First-principles data

According to r2SCAN+SOC, a (11-20)-oriented BaPdZnAl surface (R3m, rhombohedral) (film thickness 6.5 Å) has a surface energy per unit area of 0.76 J/m^2. At the HISS level, a (0 1 0)-oriented Rb$_{2}$CaZn$_{2}$Se$_{4}$ surface (C2/m, monoclinic) (film thickness 4.1 Å) shows a calculated energy gap of 3.45 eV. According to MACE-MPA-0 (machine-learned potential), a (1 1 0)-oriented NiSnSb surface (Pmn2$_{1}$, orthorhombic) (film thickness 8.7 Å) has a surface energy per unit area of 0.57 J/m^2. At the PET-OMat-S (machine-learned potential) level, CaCdGe (P4/nmm, tetragonal) shows an average volume per atom of 24.4 Å³/atom. At the r2SCAN+D3(BJ)-ATM+SOC level, a (1 0 1)-oriented Sr$_{4}$Mg$_{3}$ surface (I4/mmm, tetragonal) (film thickness 8.1 Å) shows a work function Φ of 2.56 eV. According to LAK, NbTeS (P2/m) (remark: doubtful: it includes the strain energy of another functional's geometry) has a ΔE$_{mix}$ vs. P-3m1 NbTe$_{2}$ and P-3m1 NbS$_{2}$ of -10.78 meV/atom. At the PBEsol+SOC level, a (0001)-oriented UPt$_{3}$ surface (P6$_{3}$/mmc, hexagonal) (film thickness 9.9 Å) (remark: doubtful) shows a work function Φ of 4.46 eV. At the DFT (LDA) level, a (11-20)-oriented Ti$_{2}$Au$_{2}$C surface (R-3m, rhombohedral) (film thickness 10.6 Å) shows a work function Φ of 3.82 eV. According to MACE-MPA-0 (machine-learned potential), a neutral Ag vacancy in AgCu9 (Cmmm) (50-atom cell, Cu-rich) has an energy of formation of 1.23 eV. At the DFT-PBEsol level, a (1 0 0)-oriented HPN$_{2}$ surface (P2$_{1}$2$_{1}$2$_{1}$, orthorhombic) (film thickness 9.3 Å) shows a conduction band minimum below the vacuum level of 3.61 eV. At the DFT-r2SCAN level, a neutral Sb vacancy (site 5 of 6) in a sheet of Sb6S4Se2Te3 (30-atom cell, from the pure elements) (remark: doubtful: it includes the strain energy of another functional's geometry) shows an energy of formation of 1.58 eV. According to PBEsol+DMFT, FeCo$_{2}$Ni$_{2}$ (I4mm, tetragonal) has a long-time d-shell moment in the paramagnet (maximum over sites) of 1.881 μ_B and a largest instantaneous d-electron local moment of 2.430 μ_B. At the DFT-HSE06 level, a (0 0 1)-oriented CaIrInGa$_{2}$Al surface (Pmma, orthorhombic) (film thickness 7.1 Å) shows a work function Φ of 3.23 eV. According to optB86b-vdW, a (1 1 0)-oriented V$_{5}$Mo surface (C2/m, monoclinic) (film thickness 11.0 Å) (remark: doubtful: it includes the strain energy of another functional's geometry) has a surface energy per unit area of 3.09 J/m^2. According to r2SCAN+SOC, a (11-20)-oriented Sc$_{2}$Ir$_{3}$Zn surface (P-3m1, trigonal) (film thickness 13.3 Å) has a calculated energy gap of 0.00 eV. At the DFT-r2SCAN level, In$_{3}$Ga$_{2}$AlSb$_{6}$ (Pm, monoclinic) shows a calculated maximum bandgap in the neighbourhood of the Fermi energy of 0.293 eV and a calculated HOMO-LUMO gap of 0.293 eV. At the DFT-HSE06 level, a (11-20)-oriented Ta$_{2}$RuCoSi$_{2}$ surface (R-3m, rhombohedral) (film thickness 3.9 Å) shows an electronic density of states near the Fermi level (within about 0.2 eV) of 0.758 states/eV per atom. At the DFT-r2SCAN level, a Sn atom occupying an Al lattice site (SnAl) in tialite (dialuminium titanium pentaoxide) (substitution level 1/12) (remark: doubtful) shows a total spin magnetic moment of the cell of 0.085 μ_B and a highest spin moment of any atom of 0.254 μ_B. According to PBEsol+DMFT, a neutral Nb vacancy (VNb) in NbCo$_{4}$Ni (F-43m, cubic) (24 atoms/cell) has a long-time d-shell moment in the paramagnet (maximum over sites) of 0.707 μ_B and a largest instantaneous d-electron local moment of 1.759 μ_B. As measured, bulk La2CrO6 (C2/c) has a band gap of 2.39 eV (powder, diffuse reflectance absorption edge). According to DFT-HSE06, the (001) surface of La2CrO6 (C2/c) (12.0 Å film) has a calculated energy gap of 3.26 eV. At the DFT-r2SCAN level, a (0 0 1)-oriented Y$_{2}$Au surface (Pnma, orthorhombic) (film thickness 13.3 Å) shows a surface energy per unit area of 1.17 J/m^2. According to DFT-HSE06, a (11-20)-oriented SrCaCu$_{2}$P$_{2}$ surface (P-3m1, trigonal) (film thickness 4.0 Å) has a conduction band minimum below the vacuum level of 2.30 eV. According to DFT-PBEsol, the (11-20) surface of PdCo2NiGe2 (P3m1) (6.0 Å film) has a work function Φ of 4.83 eV. At the DFT-r2SCAN level, an Al atom occupying a Sn lattice site (AlSn) in Cd$_{3}$SnTe$_{4}$ (I-42m, tetragonal) (substitution level 1/4) shows a calculated maximum bandgap in the neighbourhood of the Fermi energy of 0.455 eV and a calculated HOMO-LUMO gap of 0.000 eV. At the HSE03 level, a neutral Mg vacancy in MgY3N (Pm-3m) (40-atom cell) shows an electronic density of states near the Fermi level (within about 0.4 eV) of 0.678 states/eV per atom. At the DFT-r2SCAN level, Cs$_{2}$RbFeF$_{6}$ (Fm-3m, cubic) shows an average volume per atom of 19.6 Å³/atom. According to MS-PBEl, Al4P2BiAs (I-4) has a ΔH$_{f}$ of -0.42 eV/atom. According to DFT-HSE06, an In atom occupying an Al lattice site (InAl) in a sheet of MgAl$_{2}$Se$_{4}$ (substitution level 1/8) has a VBM depth below vacuum of 5.57 eV. According to DFT-r2SCAN, a (0 1 0)-oriented Sc$_{4}$BBr$_{3}$Cl$_{2}$ surface (C2/m, monoclinic) (film thickness 3.6 Å) has a VBM depth below vacuum of 3.11 eV. According to DFT-r2SCAN, a (11-20)-oriented MgY$_{2}$CoO$_{6}$ surface (R-3, rhombohedral) (film thickness 5.4 Å) has a VBM depth below vacuum of 6.06 eV. At the DFT-HSE06 level, a neutral Al vacancy (next to 8 Al, 2 Mo and 2 W) in TiWMoAl9 (Fmm2) (36-atom cell, from the pure elements) (remark: doubtful: it includes the strain energy of another functional's geometry) shows an energy of formation of 0.97 eV. At the SG4 level, Ti$_{2}$VMo$_{5}$N$_{4}$ (Pmm2, orthorhombic) shows an electronic density of states near the Fermi level (within about 0.4 eV) of 0.565 states/eV per atom.